Compound	Space group	Case	Theory	Remark	Result	lab value
alpha-PbF2(010)	-	5.8 Å thick film	DFT-PBEsol	-	electron affinity 1.8 eV	-
TaW(010)	Cmme, #67	4.6 Å thick film	PET-OMat-S (machine-learned potential)	-	surface energy σ 2.7 J/m²	-
ordered Hf0.25Zr0.25Ti0.5O2	C222, #21	-	PET-MAD-S 1.6 (machine-learned potential)	doubtful: the cell and its end members may not have kept one structure	enthalpy of mixing ΔH_mix from the I-4m2 end members HfTiO4 and ZrTiO4 0.675 meV atom⁻¹	-
VNbO4	Pmn2_1, #31	-	r2SCAN+rVV10	-	net magnetic moment μ 0.3 μ_B/atom	-
Co3Ag3Cu3In2Pd	P3m1, #156	-	DFT-PBEsol	-	D(E) averaged from about 0.4 eV below to about 0.4 eV above EF 0.683 states/eV per atom; spin polarization around the Fermi energy -47.15 %; maximum local spin moment 1.579 μ_B; enthalpy of mixing ΔH_mix from the P3m1 end members CoAgCuIn and CoAgCuPd -31.61 meV atom⁻¹	-
ordered Mg0.5Zn0.5S0.5Se0.5	P3m1, #156	neutral V_Se center (site 4 of 4), 48-atom host supercell, chemical potentials taken from the elemental phases	SevenNet-0+D3(BJ) (machine-learned potential)	-	defect formation energy 3.8 eV	-
In3Se2S	Cm, #8	sheet, 1 ML	PBE+D3(BJ)	doubtful	electron affinity 4.3 eV	-
D019 Fe3Ga	P63/mmc	(0001) surface, 4.1 Å film	SevenNet-l3i5 (machine-learned potential)	-	surface energy σ 1.5 J/m²	-
PdPtTe2	R3m, #160	As_Te center (next to 3 Pt), 12.5% As doping	rev-vdW-DF2	-	D(E) averaged from about 0.4 eV below to about 0.4 eV above EF 0.501 states/eV per atom	-
cinnabar HgTe(10-10)	-	6.9 Å thick film	DFT-PBE	-	surface energy σ 0.2 J/m²	-
La4BiSb	I4mm, #107	-	SevenNet-0 (machine-learned potential)	-	Hill shear modulus 14.71 GPa; VRH-averaged elastic modulus E 40.35 GPa; second-order elastic constant C11 63.17 GPa; second-order elastic constant C12 47.62 GPa; second-order elastic constant C13 42.93 GPa; second-order elastic constant C33 78.99 GPa	-
LaY3P4(100)	I4/mmm, #139	5.8 Å thick film	DFT-PBE	doubtful	D(E) averaged from about 0.2 eV below to about 0.2 eV above EF 0.033 states/eV per atom	-
InB5N6	P31m, #157	-	PET-MAD-S 1.6 (machine-learned potential)	-	bulk elastic modulus 334 GPa	-
Y2ScAlO6	R-3	-	DFT-PBEsol	without LO-TO splitting	highest optical phonon frequency at Γ 715 cm-1	-
ordered Mg0.5Zn0.5O	Pmc2_1, #26	-	rigid-ion Morse (force field)	-	cell volume per atom 12 A^3/atom	-
Ti2SiGe	C2/m	Ga substituting for Si, 1 in 7	DFT (LDA)	-	D(E) averaged from about 0.4 eV below to about 0.4 eV above EF 0.651 states/eV per atom	-
ZnSiN2	P3m1, #156	-	PBE0@PBE	-	calculated maximum gap around the Fermi energy 2.778 eV; calculated ε(lowest unoccupied) − ε(highest occupied) 2.778 eV	-
ordered Mg0.5Zn0.5Br0.75Cl1.25	P1, #1	-	DFT (LDA)	doubtful	hole effective mass mh* harmonically averaged over directions 1.323 m_0	-
ScSb3Se2Te4	-	neutral Se_Sb center (site 1 of 3) in a sheet, 20-atom supercell	DFT-PBE	-	out-of-plane distance between the outermost atoms 7.284 Å; average outward movement of the atoms coordinating the defect site 0.153 Å; largest displacement magnitude among host-lattice atoms 0.690 Å	-
MoVS3Te	P3m1, #156	-	PBE+D3(BJ)	-	lattice parameter a 3.239 Å; unit cell dimension c 12.07 Å	-
TaWN2(100)	Pmn2_1, #31	6.1 Å thick film	DFT-PBEsol	-	work function φ 4.1 eV	-
zinc-blende SiC(110)	-	film thickness: 4.6 Å, termination: H	PBE+D3(BJ)	-	electron affinity 2.6 eV	-
MoN	P3m1, #156	O_N center, 1 in every 18 substituted	DFT-PBE	-	substitution energy E_sub -0.5 eV	-
Bi2MnAlO6	R3, #146	-	DFT-PBEsol	-	highest Γ-point phonon frequency of the simulation cell 661.6 cm-1; maximum local spin moment 3.179 μ_B	-
moganite (SiO2)	-	(001) face, 3.4 Å thick film	TPSS	doubtful: it includes the strain energy of another functional's geometry	surface energy σ 0.8 J/m²	SiO2 (phase not stated): mean surface energy = 0.287 J/m² (surface free energy in vacuo)
As	Cmce	-	PBE+D3(BJ)	-	cell volume per atom 22 A^3/atom	volume = 22.43 Å³/atom (diffraction)
ordered W0.5Mo0.5SSe	Cm, #8	sheet, 1 ML	HSE06@PBE	-	electron affinity 3.3 eV	-
ferroelectric LiNbO3	R3c	-	PBE0@PBE	-	calculated minimum direct energy gap 6.175 eV	smallest direct gap = 4.12 eV (optical absorption)
MgZn5Te6	P1, #1	I_Te center (site 6 of 6), 1 in every 12 substituted	DFT-r2SCAN	-	calculated maximum gap around the Fermi energy 1.820 eV; calculated ε(lowest unoccupied) − ε(highest occupied) 0.000 eV	-
ZrTiN(100)	Pmn2_1, #31	6.4 Å thick film	DFT (LDA)	-	surface energy σ 2.7 J/m²	-
LaSi2NbO8(100)	I-4m2, #119	10.4 Å thick film	PBE0@PBE	-	calculated bandgap energy 5.0 eV	-
InBNP	P3m1, #156	-	PW91	-	calculated bandgap energy 0.0 eV	-